- corundum-type In2O3 (R-3c), -1.5% uniaxial strain along [1-100]: DFT (PBEsol) average volume per atom 12.7 Å³ per atom [observed: unstrained In2O3 (R-3c): volume = 12.61 Å³/atom (diffraction)]
- HfGe2SSe5 (Cm, monoclinic): r2SCAN+D3(BJ) average volume per atom 23.8 Å³ per atom
- silver gallium ditelluride (I-42d, tetragonal): r2SCAN meta-GGA average volume per atom 30.6 Å³ per atom [observed: volume = 29.51 Å³/atom (diffraction)]
- iron palladium (Pm-3m, cubic): DFT (PBEsol) (remark: not the ground state) average volume per atom 13.5 Å³ per atom
- PbSnSe2 (P21/m): rev-vdW-DF2 average volume per atom 28.0 Å³ per atom
- KHgH3 (Pm-3m): PET-MAD-S 1.6 (machine-learned potential) average volume per atom 13.3 Å³ per atom
- La2SnBr2 (R-3m), -2% biaxial strain in the (0001) plane: HSE06+D3 average volume per atom 35.5 Å³ per atom
- CoAg2Cu2 (I4/mmm), -1% biaxial strain in the (001) plane: EAM (force field) average volume per atom 14.1 Å³ per atom
- Ga6AlP6As (R3m, rhombohedral), at 3 GPa: HSE06 hybrid DFT average volume per atom 20.0 Å³ per atom
- AgCu2Al4 (R-3m, rhombohedral): EAM (force field) average volume per atom 15.5 Å³ per atom
- MnFe2PtNi2 (P4mm, tetragonal): DFT (PBEsol) (remark: doubtful) average volume per atom 11.9 Å³ per atom
- HfTiSnS6 (R-3, rhombohedral), +1.5% uniaxial strain along [11-20]: r2SCAN+D3(BJ) average volume per atom 21.8 Å³ per atom
- ScCoTiSi2 (C2/m, monoclinic), +1% biaxial strain in the (100) plane: r2SCAN meta-GGA average volume per atom 15.0 Å³ per atom
- ordered Ta0.625Nb0.375N (Amm2, orthorhombic): TM average volume per atom 10.6 Å³ per atom
- Ti2Ge3 (C2/m, monoclinic): DFT (PBEsol) average volume per atom 15.8 Å³ per atom
- CS14 (R-3m), at 1.5 GPa: r2SCAN+D3(BJ)-ATM average volume per atom 23.4 Å³ per atom [observed: CS14 (R-3m) at ambient pressure: volume = 25.30 Å³/atom (diffraction)]
- nickel monogermanide (C2/m, monoclinic), +1.5% biaxial strain in the (001) plane: MACE-MPA-0 (machine-learned potential) average volume per atom 13.9 Å³ per atom [observed: unstrained NiGe (Pnma): volume = 13.40 Å³/atom (diffraction)]
- C54 TiGe2 (Fddd), +2% uniaxial strain along [100]: HSE06 hybrid DFT average volume per atom 15.9 Å³ per atom [observed: unstrained TiGe2 (Fddd): volume = 15.97 Å³/atom (diffraction)]
- MgHg7S4Se4 (P3m1, trigonal), +2.4% biaxial strain in the (11-20) plane: N12 average volume per atom 27.8 Å³ per atom
- SrCu2O2 (I41/amd, tetragonal): r2SCAN meta-GGA average volume per atom 14.7 Å³ per atom
- Pt4AuNi5 (P4/mmm, tetragonal), spins ferromagnetic: r2SCAN meta-GGA (remark: doubtful) average volume per atom 13.3 Å³ per atom
- C8H8N4O2 (P21/c), at 2 GPa: r2SCAN+D3(BJ) average volume per atom 7.9 Å³ per atom [observed: C8H8N4O2 (P21/c) at ambient pressure: volume = 8.95 Å³/atom (100 K, diffraction)]
- Ca6In2O (Fm-3m), +1% biaxial strain in the (110) plane: SevenNet-0 (machine-learned potential) average volume per atom 28.9 Å³ per atom
- C4H8N2O2Se (P-1, triclinic), +1.5% uniaxial strain along [010]: rVV10 average volume per atom 9.7 Å³ per atom